DFT results

| crystal | symmetry | functional | result | measured |
|---|---|---|---|---|
| AlMgPd2 | Fm-3m, no. 225 | r2SCAN | imaginary dielectric function ε2 (interband only) at 0.5 eV 4.3; imaginary dielectric function ε2 (interband only) at 0.75 eV 2.3; imaginary dielectric function ε2 (interband only) at 1 eV 1.4; imaginary dielectric function ε2 (interband only) at 1.25 eV 1.1; imaginary dielectric function ε2 (interband only) at 1.5 eV 0.97; imaginary dielectric function ε2 (interband only) at 2 eV 2.7 | - |
| Br6K2Na3Rb | C2/m, no. 12 | r2SCAN with spin–orbit coupling | spin splitting of the valence band 0.00 meV; linear-in-k valence-band spin-splitting parameter 0.00 eV Å; spin splitting of the conduction band 0.00 meV; SOC-induced spin-splitting parameter α (conduction band) 0.00 eV Å | - |
| C12H8Br2N2O2Ru | Pc, no. 7 | r2SCAN+rVV10 | calculated electronic band gap 2.22 eV | - |
| O6RuSrTa | P312, no. 149 | r2SCAN | volume 14.1 Å3/atom | - |
| MnO4Ti | P2/c, no. 13 | r2SCAN+U | magnetization M 0.00 μB/atom | - |
| Au2Gd3In3Rh | P-62m, no. 189 | r2SCAN | gadolinium 5d occupation number per atom 2.1; occupied Gd 5d band centre relative to EF -2.46 eV; gadolinium 4f occupation number per atom 7.1; occupied Gd 4f band centre relative to EF -5.55 eV; rhodium 4d occupation number per atom 8.4; occupied Rh 4d band centre relative to EF -2.15 eV | - |
| Ca2Pt3 | Cmce, no. 64 | r2SCAN | volume 21.1 Å3/atom | - |
| InS2Sc | R-3m, no. 166 | r2SCAN | scandium 3d occupation number per atom 1.6; indium 5s occupation number per atom 1.8; normalized first moment of the occupied In 5s projected density of states about the VBM -3.70 eV; indium 5p occupation number per atom 1.0; sulfur 3p occupation number per atom 4.8; normalized first moment of the occupied S 3p projected density of states about the VBM -3.44 eV | - |
| PaNI | R-3m | HSE06 | calculated electronic band gap 0.75 eV | - |
| MgO5Ti2 | Cmcm, no. 63 | r2SCAN | B/G 2.61; longitudinal speed of sound 6.97 km s⁻¹; vt 3.51 km s⁻¹; average elastic wave velocity vm 3.94 km s⁻¹; ΘD 497 K; amorphous limit of the lattice thermal conductivity 1.4 W m⁻¹ K⁻¹ | - |
| Nb2O7Sn2 | C2/m, no. 12 | HSE06 | calculated electronic band gap 2.52 eV | Nb2O7Sn2 (pyrochlore, cubic, Fd-3m): band gap 2.22 eV (powder, UV-vis diffuse reflectance) |
| Ba4PbF10 | I4/mmm | HSE06 | calculated electronic band gap 5.70 eV | - |
| AgCl4KNa2 | Cmcm, no. 63 | HSE06 | calculated Eg (direct) 4.67 eV; calculated band gap with SOC 4.62 eV | - |
| C13H6O4S5 | Cm, no. 8 | r2SCAN+rVV10 | hole effective mass at 5° from the normal to the ab plane 1.9 mₑ; hole effective mass at 5° from the a axis 7.3 mₑ | - |
| La2Sc3 | R-3m, no. 166 | r2SCAN | hyperbolic bandwidth 0.00 eV; average interband ε₂ between 800 and 2500 nm 54 | - |
| As2Bi3La6Te | C2/m, no. 12 | r2SCAN+rVV10 | plasma energy ħω_p 2.51 eV; square root of the mean-square Fermi velocity 5.80 ×10⁵ m/s; product of electrical resistivity ρ and carrier mean free path λ 46.4 ×10⁻¹⁶ Ω m²; ħω_p,min 2.17 eV; max. plasma freq. 2.76 eV; resistivity–mean free path product along the best axis 39.8 ×10⁻¹⁶ Ω m² | - |